Compound; Space group; Case; measured; Method; Result
NbS2; P-6m2; at 2 gigapascals; -; r²SCAN+D3(BJ); relative change in volume ΔV/V0 -4.416 %
In2MgS4; P63mc; -; In2MgS4 (Fd-3m): volume 21.80 Å³/atom (diffraction); SevenNet-l3i5+D3(BJ) (machine-learned potential); cell volume per atom 23.4 Å³ per atom
AgCu3Au3In; P-6m2; at 3 GPa; -; r²SCAN; "a 5.692 angstrom; unit-cell parameter c 4.447 angstrom; theoretical density 13.36 g/cc; average nearest-neighbor distance 2.758 angstrom; shortest Au nearest-neighbour distance 2.750 angstrom; longest Au–neighbour distance in the first coordination sphere 2.926 angstrom"
TaSiC2; R3m; -; -; r²SCAN+rVV10; "theoretical density 7.622 g/cc; average nearest-neighbor distance 1.778 angstrom; a 3.165 angstrom; unit-cell parameter c 17.55 angstrom; ⟨dNN⟩ (Ta site, 3-fold coordination) 2.064 angstrom"